DFT results

Within GLLB-SC, hexagonal Al$_2$BN$_3$ (P6$_3$mc, No. 186) (at 12 gigapascals) is found to have a hole mass (harmonic mean over directions) of 0.907 m_e.
orthorhombic OsPt$_2$ (Immm, No. 71) was studied in GGA-PBEsol, where its density of states within about 0.2 eV of the Fermi level equals 1.363 states/eV per atom and its mean Fermi velocity equals 3.434 10⁵ m/s.
Within GGA-PBEsol, NiAs-type PtSn (P6$_3$/mmc, No. 194) (uniaxial [0001] strain of -1.5%) is found to have a volume of 19.9 Å³ per atom. When unstrained PtSn (P63/mmc) is measured, the volume is 19.91 Å³/atom (diffraction).
beta-Si$_3$N$_4$ (P6$_3$/m, No. 176) (+0.75% biaxial strain parallel to (0001)) was studied in GGA-PBEsol, where its lattice constant a equals 7.690 Å, its lattice constant c equals 2.901 Å, its density equals 3.135 g/cm³, its mean distance to the nearest neighbour equals 1.744 Å, its shortest distance from Si to its first shell of neighbours equals 1.744 Å and its longest distance from Si to its first shell of neighbours equals 1.751 Å. As measured, unstrained Si3N4 (β, P63/m) has a = 7.607, c = 2.91 Å (ceramic, sintered with BeO addition, X-ray diffraction). As measured, unstrained Si3N4 (β, hexagonal, P63/m) has a density of 3.19 g/cm³ (theoretical density).
trigonal VReSTe$_3$ (P3m1, No. 156) (at 2 gigapascals) was studied in PBE+D3(BJ), where its density of states within about 0.2 eV of the Fermi level equals 0.707 states/eV per atom.
Within r²SCAN, MnSnCl6 (R3) (+3% biaxial strain in the (0001) plane) is found to have a largest spin moment on one atom of 4.419 μB.
FeCoB2 (I-4m2) was studied in PET-OMat-S (machine-learned potential), where its elastic constant C44 equals 168.3 GPa.
orthorhombic Ta$_2$NbC$_3$ (Ima2, No. 46) was studied in MACE-MPA-0 (machine-learned potential) (remark: without LO-TO splitting), where its highest zone-center phonon equals 666 cm⁻¹.